Simulation summary

1. IrCu [P-6m2]: PET-OMAD-S (machine-learned potential) lowest q = 0 optical phonon frequency ν_opt (minus sign if imaginary) 115.1 1/cm
2. AlCu [P3m1]: DFT-PBEsol resistivity–mean free path product in the basal plane 10.30 10⁻¹⁶ Ω m², c-axis resistivity scaling figure of merit (ρ_0λ) 9.451 10⁻¹⁶ Ω m²
3. Zr3WN4 [Pm-3m]: DFT (r2SCAN) mean atomic volume 11.5 Å3/atom
4. HfNbB2 [R-3m]: SevenNet-0 (machine-learned potential) mean atomic volume 13.4 Å3/atom
5. ordered Mg0.75Zn0.25F2 [Immm]: DFT-PBEsol heat of formation -3.25 eV/atom
6. WB (tungsten monoboride) [P-6m2]: DFT-PBEsol mean atomic volume 11.3 Å3/atom [expt.: WB (I41/amd): volume = 10.27 Å³/atom (diffraction)]
7. AlSb [F-43m]: DFT-PBEsol C44 37.22 GPa, ν_H 0.270, H_V (empirical estimate) 4.405 GPa, longitudinal wave speed c_L in a polycrystal 4.675 km s⁻¹, aggregate shear-wave velocity V_S 2.624 km s⁻¹, elastic-constant Debye temperature T_D 282.5 K [expt.: C44 = 41.55 GPa (sphalerite, 300 K, ultrasonic wave propagation), Poisson's ratio = 0.26 (polycrystal, 298 K), Knoop hardness = 4 GPa, longitudinal speed of sound = 4.85 km/s (298 K), transverse speed of sound = 2.84 km/s, Debye temperature = 292 K (referred to 0 K)]
8. BaAu2 [P6/mmm]: DFT-PBEsol resistivity ρ at 300 K 19.0 micro-ohm cm
9. Fe3Ag [Pm-3m]: AM05 magnetic moment 1.92 μB/atom
10. La3Zn2Ag [P-3m1]: DFT (r2SCAN) mean atomic volume 27.0 Å3/atom
11. Sc2InN3 [P-3m1]: revTPSS calculated minimum direct band gap 2.151 eV
12. TaV2 Laves phase [Fd-3m]: PW91 DOS within ~0.2 eV of E_F 1.274 states/eV per atom
13. BaLi [Pm-3m]: DFT-PBEsol ρ 2.955 g cm⁻³, average distance from each atom to its closest neighbor 3.748 Å, average distance from Ba to its 8 nearest neighbors 3.748 Å, average distance from Li to its 8 nearest neighbors 3.748 Å
14. WMoCSi [P3m1]: DFT-PBEsol (remark: without LO-TO splitting) highest optical phonon frequency at Γ 617 1/cm
15. rock-salt lanthanum monosulphide [Fm-3m]: DFT (r2SCAN) electron-phonon coupling constant λ 0.421, conduction-electron mean free path at 300 K 6.533 nm
16. antifluorite dipotassium telluride, P = 4.5 GPa: DFT-PBEsol B_0 33 GPa